First-principles data

Task: estimate the r2SCANh result for WMgO4 (C2/m, No. 12) (remark: without LO-TO splitting).
Answer: highest phonon wavenumber at q = 0 (without LO–TO splitting) 1037 cm⁻¹
In experiments on WMgO4 (wolframite, P2/c), the highest zone-centre phonon is 916.8 cm⁻¹ (single crystal, Raman scattering).

Task: estimate the r2SCAN+U+rVV10 result for CuBa2F6 (Cmce, No. 64) (remark: without LO-TO splitting).
Answer: highest phonon wavenumber at q = 0 (without LO–TO splitting) 530 cm⁻¹

Task: estimate the r2SCAN+U result for ScFeF5 (C2/c, No. 15) (remark: without LO-TO splitting).
Answer: highest phonon wavenumber at q = 0 (without LO–TO splitting) 584 cm⁻¹

Task: estimate the r2SCAN+U result for orthorhombic MoCaO3 (remark: without LO-TO splitting).
Answer: highest phonon wavenumber at q = 0 (without LO–TO splitting) 782 cm⁻¹

Q: What does r2SCAN meta-GGA give for ordered Ba1.5Sr0.5ScTaO6 (Pn-3m, No. 224) (remark: without LO-TO splitting)?
A: The highest phonon wavenumber at q = 0 (without LO–TO splitting) is 828 cm⁻¹.

Task: estimate the r2SCANh result for CdZnSi2P4 (I-4) (remark: without LO-TO splitting).
Answer: highest phonon wavenumber at q = 0 (without LO–TO splitting) 496 cm⁻¹

Q: What does r2SCAN meta-GGA give for SnBrF (Pnma, No. 62) (remark: without LO-TO splitting)?
A: The highest phonon wavenumber at q = 0 (without LO–TO splitting) is 315 cm⁻¹.

Q: What does r2SCAN+rVV10 give for Pb7GeTe8 (Fm-3m, No. 225) (remark: without LO-TO splitting)?
A: The highest phonon wavenumber at q = 0 (without LO–TO splitting) is 114 cm⁻¹.

Q: What does r2SCANh give for ordered Cd0.5Zn0.5SiAs2 (I-4, No. 82) (remark: without LO-TO splitting)?
A: The highest phonon wavenumber at q = 0 (without LO–TO splitting) is 401 cm⁻¹.

Q: What does r2SCAN meta-GGA give for InSb2Se4I (C2/m, No. 12) (remark: without LO-TO splitting)?
A: The highest phonon wavenumber at q = 0 (without LO–TO splitting) is 200 cm⁻¹.

Q: What does r2SCAN+U give for FeTi6SbO16 (Pmmm) (remark: without LO-TO splitting)?
A: The highest phonon wavenumber at q = 0 (without LO–TO splitting) is 804 cm⁻¹.

Q: What does r2SCANh give for Zn3MgSi3As6S (R3, No. 146) (remark: without LO-TO splitting)?
A: The highest phonon wavenumber at q = 0 (without LO–TO splitting) is 409 cm⁻¹.

Q: What does r2SCAN meta-GGA give for NaCuSiS3 (Cc) (remark: without LO-TO splitting)?
A: The highest phonon wavenumber at q = 0 (without LO–TO splitting) is 572 cm⁻¹.

Q: What does r2SCAN+U give for TiWO5 (Cm) (remark: without LO-TO splitting)?
A: The highest phonon wavenumber at q = 0 (without LO–TO splitting) is 894 cm⁻¹.

Q: What does r2SCAN meta-GGA give for r-BN (remark: without LO-TO splitting)?
A: The highest phonon wavenumber at q = 0 (without LO–TO splitting) is 1370 cm⁻¹.
In the lab, it shows a highest zone-centre phonon of 1366 cm⁻¹ (rhombohedral, ABC stacking, powder, Raman spectroscopy).

Q: What does r2SCANh give for CdK2GeSe4 (I-42m, No. 121) (remark: without LO-TO splitting)?
A: The highest phonon wavenumber at q = 0 (without LO–TO splitting) is 279 cm⁻¹.

Task: estimate the r2SCAN meta-GGA result for TaZr3O3NS4 (P21, No. 4) (remark: without LO-TO splitting).
Answer: highest phonon wavenumber at q = 0 (without LO–TO splitting) 764 cm⁻¹

Q: What does PBE0 give for SrIF5 (Cm, No. 8) (remark: without LO-TO splitting)?
A: The highest phonon wavenumber at q = 0 (without LO–TO splitting) is 510 cm⁻¹.

Q: What does r2SCAN meta-GGA give for GdB3O6 (C2/m, No. 12) (remark: without LO-TO splitting)?
A: The highest phonon wavenumber at q = 0 (without LO–TO splitting) is 1512 cm⁻¹.

Q: What does r2SCAN+U give for NbCrO4 (P2/c, No. 13) (remark: without LO-TO splitting)?
A: The highest phonon wavenumber at q = 0 (without LO–TO splitting) is 803 cm⁻¹.

Task: estimate the r2SCAN+U result for Be19CrO20 (P42/mmc) (remark: without LO-TO splitting).
Answer: highest phonon wavenumber at q = 0 (without LO–TO splitting) 1100 cm⁻¹

Task: estimate the r2SCAN meta-GGA result for pseudobrookite TiSc2O5 (remark: without LO-TO splitting).
Answer: highest phonon wavenumber at q = 0 (without LO–TO splitting) 783 cm⁻¹

Q: What does r2SCAN meta-GGA give for TiGa2SrN4 (P3121, No. 152) (remark: without LO-TO splitting)?
A: The highest phonon wavenumber at q = 0 (without LO–TO splitting) is 762 cm⁻¹.

Q: What does HSEsol give for GaHg4Tl2Cl9 (P-1, No. 2) (remark: without LO-TO splitting)?
A: The highest phonon wavenumber at q = 0 (without LO–TO splitting) is 401 cm⁻¹.